formula & symmetry & case & theory & result & experiment \\
\hline
monoclinic Ca$_{3}$Ga$_{2}$N$_{4}$ & C2/c & - & HSE06 & theoretical minimum direct band gap 3.18 eV; theoretical band gap including spin-orbit coupling 3.18 eV; D$_{calc}$ 4.27 g/cm^3; energy relative to competing phases -38 meV per atom & density 4.211 g/cm³ (α, monoclinic, X-ray density) \\
Ruddlesden-Popper barium orthostannate & I4/mmm & bands: hse06, direction: fastest, kelvin: 213, field: 300, length: 50 & ensemble Monte Carlo (on r2SCAN's valleys corrected by HSE06) & peak drift velocity v$_{p}$ of electrons at 213 K 1.82 10⁷ cm/s; applied field at 213 K needed to bring electrons to 90% of their highest drift velocity 400 kV/cm; relative decrease in electron velocity between the peak-velocity field and twice that field at 213 K 18 %; drift velocity of electrons at 213 K in an electric field of 300 kV/cm 1.44 10⁷ cm/s; mean electron energy ⟨E⟩ (F = 300 kV/cm, T = 213 K) 0.080 eV; average electron velocity over the first 50 nm at 300 kV/cm and 213 K 1.41 10⁷ cm/s & - \\
monoclinic NaSbI$_{4}$ & P2/c & (1 1 $\bar{1}$) surface & r2SCAN+rVV10 & surface energy σ 0.2 J/m^2 & - \\
hexagonal KSnAs & P6$_{3}$mc & - & r2SCAN & K$_{0}$ 29 GPa & - \\
ilmenite-type zinc metatitanate & - & (0001) surface & r2SCAN & surface energy σ 0.7 J/m^2 & - \\
CuPt-ordered InGaP$_{2}$ & - & - & r2SCAN & G 43 GPa; tensile modulus 108 GPa & - \\
spinel MnSc$_{2}$S$_{4}$ & - & - & r2SCAN & phonon MFP at 50% of cumulative κ$_{L}$ at 300 K from the Boltzmann transport equation with r2SCAN 120.6 nm; four-phonon contribution to the total scattering rate of heat-carrying phonons at 300 K (BTE, r2SCAN) 6.0 % & - \\
tetragonal Mn$_{2}$Co$_{5}$SiB$_{2}$ & P4/mbm & (3 1 0) surface & r2SCAN & surface energy σ 2.6 J/m^2 & - \\
monoclinic Ni$_{2}$Sb$_{3}$Te & Pm & - & r2SCAN, intrinsic part, bands filled at 300 K & unconventional spin Hall conductivity (r²SCAN, spin polarisation along the spin flow) 220 ħ/e S/cm; spin Hall conductivity σ$_{SH}$ from the r2SCAN meta-GGA 143 ħ/e S/cm & - \\
Ho5Tl2Sb2 & Cmce & - & PBEsol & G 30 GPa; tensile modulus 79 GPa & - \\
VOs & Pm-3m & (110) surface & r2SCAN & WF 4.8 eV & - \\
orthorhombic ZnBe$_{2}$Se$_{3}$ & Cmc2$_{1}$ & (1 1 0) surface & r2SCAN+rVV10 & surface energy σ 0.6 J/m^2 & - \\
ScMnSi & P-62m & - & r2SCAN+rVV10 & volume 16 Å3/atom & - \\
orthorhombic ZrSnSe$_{4}$ & Imm2 & temperature: 600, bands: hse06, carriers: holes, doping: 19 & perturbation theory (r2SCAN) & ion-clamped dielectric constant passed to AMSET 9.7 & - \\
hexagonal InTi$_{3}$N$_{2}$ & P6$_{3}$/mmc & (10$\bar{1}$2) surface & r2SCAN & WF 3.4 eV & - \\
intermetallic ErFe5Al7 & Imm2 & - & r2SCAN & formation energy per atom -0.4 eV per atom & - \\
AuBe5-type HfNi$_{5}$ & - & - & r2SCAN & D$_{calc}$ 10.81 g/cm^3; energy relative to competing phases 19 meV per atom; cohesive energy 5.25 eV per atom; electronic DOS g(E$_{F}$) 0.71 per eV per atom & - \\
ilmenite-type ZnGeO3 & R-3 & - & PBEsol, with HSE06's band energies & μ(m*$_{DOS}$/m$_{0}$)^(3/2) for electrons 37 cm²/Vs; electron mobility μ$_{n}$ parallel to c (tetragonal, trigonal or hexagonal symmetry) 210 cm²/Vs & - \\
triclinic CdAl$_{4}$As$_{4}$S & P1 & - & r2SCAN & clamped-ion permittivity ε$_{∞}$ computed with the r2SCAN functional 7.90 & - \\
Y$_{3}$In$_{2}$Ga$_{3}$O$_{12}$ garnet & - & - & r2SCANh & theoretical band gap E$_{g}$ 4.4 eV & Y3In2Ga3O12 (Ia-3d): band gap 4.96 eV (powder, Cr3+-doped phosphor host) \\
AgNbO3 & Pm-3m & - & r2SCAN & theoretical minimum direct band gap 1.98 eV & AgNbO3 (Pbcm): band gap 2.8 eV (polycrystal, UV-vis absorption) \\
CrB-type scandium monosilicide & - & - & phonons alone in r2SCAN, at 300 K & electron mean free path λ at 300 K (r2SCAN, with any SOC correction) 9.3 nm; intrinsic (phonon-limited) resistivity ρ at 300 K 17.71 micro-ohm cm & resistivity 30 μΩ cm (293 K) \\
MgSc2S3 & I4/mmm & - & r2SCAN & magnetization M 0.0 μ_B/atom & - \\
monoclinic NaHf$_{3}$S$_{6}$ & C2/m & - & G0W0 from r2SCAN & G0W0 band narrowing at the Fermi level (r2SCAN starting point) -3 %; occupied band width W$_{occ}$ (G0W0 starting from r²SCAN) 0.44 eV; G0W0 quasiparticle weight at the Fermi level (r2SCAN starting point) 0.608 & - \\